Calculated properties

| compound | symmetry | case | theory | remark | result | measured |
|---|---|---|---|---|---|---|
| C8H10 | Pbca, orthorhombic | - | HSEsol | - | calculated band gap 6.89 eV | - |
| Br2 Pd1 S6 | P-1, triclinic | uniaxially strained by +1% along [001] | r²SCAN+rVV10 | - | lattice parameter a 4.243 angstrom; b lattice parameter 7.247 angstrom; c-axis lattice parameter 7.775 angstrom; crystallographic density D_x 3.579 g/cm3; nearest-neighbor distance averaged over all atoms 2.177 angstrom; minimum distance from S to its nearest neighbors 2.041 angstrom | - |
| Cr1 In1 Pt2 | P4/mmm, tetragonal | - | v2-sregTM | - | largest atomic spin magnetic moment 3.553 Bohr magnetons | - |
| beta-arsenic telluride | - | under uniaxial strain of +2.4% in the [0001] direction, other dimensions fixed | r²SCAN+D3(BJ) | - | total energy per atom referenced to zero strain 1.509 meV per atom; uniaxial normal stress (compression negative) 0.718 GPa | - |
| C32H30O8S2 | P-1, triclinic | pressurized to 0.5 GPa | vdW-DF-cx | - | hole effective mass m_h* harmonically averaged over directions 5.385 m₀ | - |
| C28H30O2S2 | P-1, triclinic | pressurized to 1.5 GPa | vdW-DF2 | - | calculated direct band gap 0.719 eV | - |
| In1 N2 Zr1 | Fd-3m, cubic | - | HSE | - | density of states within about 0.4 eV of the Fermi energy 0.296 states/eV per atom | - |
| CuFeBr2I2 | P1 | +1% biaxial strain in the (001) plane | HSE | - | longest Cu–neighbour distance in the first coordination sphere 2.610 angstrom; out-of-plane strain ε_⊥ for the (001) orientation -0.756 % | - |
| Ga2 S1 Te1 | R3m, rhombohedral | uniaxially strained by -3% along [1-100] | PBEsol+D3 | - | total energy per atom referenced to zero strain 5.331 meV per atom; uniaxial normal stress (compression negative) -2.327 GPa | - |
| indium beta-alumina (InAl11O17) | - | under biaxial strain of +2% in the (10-10) plane, other dimensions fixed | r²SCAN | - | nearest-neighbor distance averaged over all atoms 1.848 angstrom; minimum distance from Al to its nearest neighbors 1.748 angstrom; longest Al–neighbour distance in the first coordination sphere 2.082 angstrom | - |
| Ca2 Ni3 Pt1 | R-3m, rhombohedral | - | HISS | - | density of states within about 0.2 eV of the Fermi energy 0.327 states/eV per atom; Hill shear modulus 48.20 GPa; Hill-averaged Young's modulus 125.8 GPa; elastic tensor component C11 169.6 GPa; elastic tensor component C12 68.03 GPa; elastic tensor component C13 76.42 GPa | - |
| zircon (ZrSiO4) | - | - | r²SCAN | - | V/N 11.0 Å3/atom | volume 10.91 Å³/atom (diffraction) |
| BaSr2Ti3O9 | P-3m1 | +0.8% biaxial strain in the (0001) plane | r²SCAN | - | calculated band gap 2.16 eV | - |
| Mo1 Ni8 V1 | P4/m, tetragonal | uniaxially strained by -0.8% along [100] | GGA-PBEsol | - | V/N 10.9 Å3/atom | - |
| Ga1 In1 Mg1 Se4 | R3m, rhombohedral | - | SevenNet-l3i5 (machine-learned potential) | - | formation energy from the elements -0.67 eV atom⁻¹ | - |
| C14H8N2 | P21, monoclinic | pressurized to 1.5 GPa | HSE06+D3(BJ) | doubtful: the cell isn't fully relaxed | calculated direct band gap 3.398 eV; hole effective mass m_h* harmonically averaged over directions 2.134 m₀ | - |